DFT results

Formula	Symmetry	System	Functional	Remark	Result	expt.
SnAlMg6	P-6m2	-	GGA-PBE	-	DOS within ~0.2 eV of E_F 0.377 states/eV per atom	-
fluorite-type Al2Pt	-	-	TPSS	-	softest optical mode frequency at q = 0 (negative if unstable) 234.1 cm⁻¹	-
PbTiO3	R32	on the lattice of PbSnO3	HSE	-	computed minimum direct energy gap 1.628 eV	-
In2BAsSb2	P3m1	-	r2SCAN+D3(BJ)	-	ΔH_f 0.11 eV per atom	-
Ti5ZrN6	C2/m	(001) plane strained biaxially by -2%	LAK	-	DOS within ~0.4 eV of E_F 0.396 states/eV per atom	-
hcp Zn	P63/mmc	+2% axial strain in the [0001] direction	r²SCAN	doubtful	mean Fermi velocity ⟨v_F⟩ 14.98 10⁵ m/s; E_strain 2.550 meV/atom	-
GePb4C5	R3m	-	rev-vdW-DF2	-	ΔH_f 1.18 eV per atom	-
ZrZnO3	R3c	-	GGA-PBE	-	ΔH_f -2.56 eV per atom	-
Ti4CN3	Pm-3m	-	BLYP	-	mean atomic volume 10.1 Å^3/atom	-
β-Si3N4	P63/m	-	GGA-PBE	without LO-TO splitting	highest phonon wavenumber at q = 0 (without LO–TO splitting) 1027 cm⁻¹	highest zone-centre phonon = 1045 cm⁻¹ (beta, ceramic, 300 K, micro-Raman)
Sn2Ge3Se5	C2/m	-	vdW-DF	-	computed band gap 0.26 eV	Sn0.40Ge0.60Se (Pnma): band gap = 1.05 eV (nanostructure, diffuse reflectance)
In3P2As	I-4m2	-	MACE-MPA-0+D3(BJ) (machine-learned potential)	without LO-TO splitting	highest phonon wavenumber at q = 0 (without LO–TO splitting) 323 cm⁻¹	-
Nb2Co2CuAg	Pmma	+4.5% shear strain between [100] and [010]	r2SCAN+rVV10	-	DOS within ~0.4 eV of E_F 0.957 states/eV per atom; electron spin polarization in an energy window around E_F -0.68 %; largest local spin magnetic moment μ_spin 1.672 μB	-
BSbO4	I-4	-	GGA-PBEsol	-	electron effective mass 0.57 m_0	-
WTaSi4	C2/m	(010) plane strained biaxially by -1.2%	rev-vdW-DF2	-	DOS within ~0.2 eV of E_F 0.224 states/eV per atom	-
Nd2SbO2	I4/mmm	(110) plane strained biaxially by -2%	GGA-PBE	doubtful: the cell may not be fully relaxed	mean atomic volume 20.9 Å^3/atom	-
Cd2SbCl	P3m1	-	GGA-PBEsol	-	ρ_calc 5.529 g/cm3; mean nearest-neighbour distance 2.712 Å; length of lattice vector a 4.354 Å; c lattice constant 6.991 Å; Cd-site bond distance averaged over the first neighbor shell 2.882 Å	-
Zr2CS MAX phase	-	(11-20) plane strained biaxially by +1.2%	PW91	-	DOS within ~0.2 eV of E_F 0.207 states/eV per atom	-
CaCu5-type Co5La	-	-	GGA-PBE	-	DOS within ~0.2 eV of E_F 1.676 states/eV per atom; electron spin polarization in an energy window around E_F -81.14 %; largest local spin magnetic moment μ_spin 1.497 μB	ordered moment = 1.76 μB (for Co, 293 K, time-of-flight neutron powder diffraction)
InAl3P2As2	Pmm2	+0.8% uniaxial strain along [100]	PBEsol+D3	-	computed band gap 1.18 eV	-
Hf5Al2C3	R-3m	+0.5% biaxial strain in the (0001) plane	GGA-PBE	-	DOS within ~0.2 eV of E_F 0.268 states/eV per atom; E_strain 0.743 meV/atom; mean in-plane stress (negative in compression) 1.742 GPa	-
Zn3NiHf2	P63/mmc	-	GGA-PBE	-	largest local spin magnetic moment μ_spin 0.000 μB	-
TiSn2S2Se4	P3m1	-2% uniaxial strain along [11-20]	PBE+D3(BJ)	-	E_strain 3.284 meV/atom; uniaxial stress (tension positive) -2.255 GPa	-
TiS2	P-3m1	+1.5% biaxial strain in the (0001) plane	PBE+D3(BJ)	-	length of lattice vector a 3.407 Å; c lattice constant 5.478 Å; ρ_calc 3.376 g/cm3; mean nearest-neighbour distance 2.420 Å; shortest S–X distance (X in the first shell) 2.420 Å; d_max from S to its first coordination shell 2.420 Å	unstrained TiS2 (C6, P-3m1): a = 3.407, c = 5.695 Å (298 K, Ti1+xS2, x near 0); unstrained TiS2 (hexagonal, P-3m1): density = 3.22 g/cm³
In5GaN6	P31m	-	TASK	-	computed band gap 0.86 eV	-
ordered Si1.5Ge0.5C	Imm2	(001) plane strained biaxially by -3%	GGA-PBEsol	-	mean atomic volume 12.4 Å^3/atom	-
BN	Fm-3m	-	non-SCC DFTB+LJ (tight binding)	doubtful: it includes the strain energy of another functional's geometry	energy relative to the P63/mmc phase 2879 meV/atom	-
Rh2YSi2	I4/mmm	pressure: 4 GPa	MACE-MPA-0 (machine-learned potential)	-	softest optical mode frequency at q = 0 (negative if unstable) 134.7 cm⁻¹	-
HfSn3S8	P-4m2	at 6 GPa	PBE+D3(BJ)	-	mean atomic volume 20.3 Å^3/atom	-
Cu	-	-	vdW-DF-cx	-	bulk modulus K 156 GPa	bulk modulus = 140 GPa (fcc)
ordered MoSe1.25Te0.75	Pm	(001) plane strained biaxially by -0.5%	r2SCAN+D3(BJ)-ATM	-	mean atomic volume 22.6 Å^3/atom	-
Pt2ThSi2	I4/mmm	cell parameters taken from ThNi2Si2	GGA-PBEsol	-	mean nearest-neighbour distance 2.448 Å; average nearest-neighbor distance at the 4-coordinate Pt site 2.384 Å	-